PbTe in P6<sub>3</sub>/mmc, biaxially strained by +1.2% in the (11-20) plane
functional: TM
V/N: 35 A^3/atom
experimental value: unstrained PbTe (Fm-3m): volume = 33.36 Å³/atom (120 K, diffraction)

LiO in C2/m, uniaxial [010] strain of -3.6%
functional: HSE06 hybrid DFT
calculated smallest direct gap: 4.998 eV
experimental value: unstrained LiO (P63/mmc): optical gap = 3.0 eV (powder, 295 K, UV/Vis diffuse reflectance)

YCo2Ag in P4/mmm
functional: SCAN+rVV10
remark: doubtful: it relaxed to a cell whose proportions differ from the given one's by over 8%
heat of formation: 0.1 eV/atom

ordered Zr<sub>0.5</sub>Ti<sub>0.5</sub>VN<sub>2</sub> in Pmmm
functional: HSEsol
calculated E<sub>g</sub>: 0.0 eV